Within r2SCAN+D3(BJ), Li2MgHgF6 (P4/mmm) is found to have a computed band gap of 0.59 eV.
Within r2SCAN+D3(BJ), C7H3IN4 (P2_1) (at 1.5 GPa) is found to have a volume of 12.0 Å³ per atom. Measurements on C7H3IN4 (P21) at ambient pressure find a volume of 13.22 Å³/atom (100 K, diffraction).
Within PET-OMat-S (machine-learned potential), AuHg2AlSe4 (I-42m) is found to have a bulk modulus of 49 GPa.
Ba2CoAuN2 (Pmmm) was studied in DFT-LDA (remark: doubtful: it includes the strain energy of another functional's geometry), where its formation energy equals -0.58 eV per atom.
Nb5IrGa2 (I4/mmm) was studied in MACE-MPA-0 (machine-learned potential), where its shear modulus (Hill average) equals 37.44 GPa, its Young's modulus (Hill average) equals 104.5 GPa, its elastic constant C11 equals 271.1 GPa, its elastic constant C12 equals 115.5 GPa, its elastic constant C13 equals 152.7 GPa and its elastic constant C33 equals 164.1 GPa.
MgMnCoPt (F-43m) was studied in DFT (PBEsol), where its formation energy equals -0.19 eV per atom.
manganese selenide (MnSe) (P-3m1) (+2% biaxial strain in the (0001) plane, other dimensions held) was studied in mTASK, where its magnetic moment equals 0.00 μB per atom.
Within MS2, Cs2SiH6 (Fm-3m) (+2% uniaxial strain along [001]) (remark: doubtful) is found to have a hole mass (harmonic mean over directions) of 2.098 m_e.
anatase TiO2 (I41/amd) (-0.5% uniaxial strain along [100]) was studied in revM06, where its onset of strong absorption (10 per μm) equals 6.200 eV, its reflectance at 589 nm equals 12.77 %, its refractive index at 589 nm equals 2.112, its extinction coefficient at 589 nm equals 0.000, its refractive index at 193 nm equals 2.944 and its extinction coefficient at 193 nm equals 0.278. In experiments on unstrained TiO2 (anatase, I41/amd), the refractive index is 2.6 (at 589 nm, natural mineral).
Pd3Au2AgIn2 (R3m) was studied in optPBE-vdW, where its density of states within about 0.2 eV of the Fermi level equals 0.355 states/eV per atom.
Within MACE-MPA-0 (machine-learned potential), La3SnO2 (I4/mmm) is found to have a formation energy of -2.28 eV per atom.
Nb7Si (I4/mmm) was studied in r2SCAN meta-GGA, where its formation energy equals -0.10 eV per atom.
Within r2SCAN meta-GGA, Ta3Co2 (I4/mmm) is found to have a volume of 14.9 Å³ per atom.
Within DFT-LDA, Y2MnCuSi4 (Amm2) is found to have a magnetic moment of 0.13 μB per atom.
IrCu4Ag (P3m1) (+2% uniaxial strain along [11-20]) was studied in AM05, where its computed band gap equals 0.00 eV.
Fe5Zn (P4/mmm) was studied in PET-OMat-S (machine-learned potential), where its volume equals 11.9 Å³ per atom.
Sn3Bi6Te11Se (Cm) was studied in r2SCAN+rVV10, where its mean distance from the Bi site to its 6 nearest neighbours equals 3.155 Å.
Within OFR2, Sr2Ni4Mg3Zn3 (Cmmm) is found to have a formation energy of -0.12 eV per atom.
CaCuO2 (P4/mmm) (+5.4% shear strain between [001] and [100]) was studied in WC, where its computed band gap equals 0.00 eV. As measured, unstrained CaCuO2 (P4/mmm) has a band gap of 1.5 eV.
Within r2SCAN+D4, C4H6N4O3S2 (P-1) (-0.5% biaxial strain in the (100) plane) is found to have a computed smallest direct gap of 3.666 eV.
Within DFT (PBEsol), Ag3BiSe4 (Pmn2_1) is found to have a formation energy of -0.02 eV per atom.
La4PSbAs2 (Cmmm) (-2.25% biaxial strain in the (001) plane) was studied in r2SCAN meta-GGA, where its density of states within about 0.2 eV of the Fermi level equals 0.061 states/eV per atom, its energy relative to the unstrained cell equals 13.35 meV/atom and its mean in-plane stress, positive in tension equals -3.167 GPa.
Sr3Sc2O6 (I4/mmm) (+6.75% shear strain between [100] and [001]) was studied in EV93, where its electron effective mass equals 1.47 electron masses.
Within r2SCAN+D3(BJ), NbW3S3Se5 (P3m1) is found to have a density of states within about 0.4 eV of the Fermi level of 0.243 states/eV per atom.
Hf2GaC (R3m) (at 2 GPa) was studied in DFT (PBEsol), where its mean Fermi velocity equals 5.837 10⁵ m/s.
Within SevenNet-l3i5 (machine-learned potential), CsUTiTe5 (Pmma) (+0.8% biaxial strain in the (001) plane) is found to have a volume of 35.5 Å³ per atom.
Within PET-OMat-S (machine-learned potential), Ti4Ni5Ga (P4/mmm) is found to have a bulk modulus of 153 GPa.
Within r2SCAN+D4, BaLa5S8 (I-4) is found to have a formation energy of -2.57 eV per atom.
Within PET-OMAD-S (machine-learned potential), TlPbBr3 (Pm-3m) is found to have a shear modulus (Hill average) of 5.66 GPa, a Young's modulus (Hill average) of 15.66 GPa, an energy relative to the Pnma structure of 134.3 meV/atom and a Poisson's ratio (Hill average) of 0.385.
Within r2SCAN+D3(BJ), GePBr (P6_3mc) (at 1 GPa) is found to have a lattice constant a of 3.598 Å, a lattice constant c of 12.02 Å, a density of 4.521 g/cm³, a mean distance to the nearest neighbour of 2.507 Å, a shortest distance from P to its first shell of neighbours of 2.333 Å and a longest distance from P to its first shell of neighbours of 2.333 Å.
W2O5 (C2/c) (-2% biaxial strain in the (001) plane) was studied in r2SCAN meta-GGA, where its lattice constant a equals 12.47 Å, its lattice constant b equals 4.744 Å, its lattice constant c equals 5.550 Å, its density equals 9.246 g/cm³, its mean distance to the nearest neighbour equals 1.886 Å and its shortest distance from W to its first shell of neighbours equals 1.858 Å.
MnCo7 (Fm-3m) (+2% biaxial strain in the (001) plane) was studied in MEAM (force field), where its volume equals 11.3 Å³ per atom.